r2SCAN predicts that AlGa2N3 [P3m1, No. 156] (at 5 GPa) has a volume of 10.8 Å³/atom.
PBEsol predicts that aluminium vanadate [Cmcm, No. 63] has a volume of 10.8 Å³/atom.
PBEsol gives LaNiO2 [P4/mmm] (-1% biaxial strain in the (100) plane) a volume of 12.5 Å³/atom.
PBEsol gives La2O3Y [P-3m1, No. 164] (-1.2% biaxial strain in the (0001) plane) a volume of 15.3 Å³/atom.
r2SCAN predicts that Al8Au3Ni [Pm-3m, No. 221] has a volume of 17.3 Å³/atom.
PBEsol gives CdHg4SSe2Te2 [Cm, No. 8] a volume of 30.1 Å³/atom.
r2SCAN gives 2H-barium nickelate [P63/mmc, No. 194] a volume of 13.2 Å³/atom. When it is measured, the volume is 13.20 Å³/atom (diffraction).
r2SCAN gives niobium disilicide [Cmcm, No. 63] (+2.4% biaxial strain in the (001) plane) a volume of 15.5 Å³/atom. Measurements on unstrained NbSi2 (P6222) find a volume of 14.60 Å³/atom (diffraction).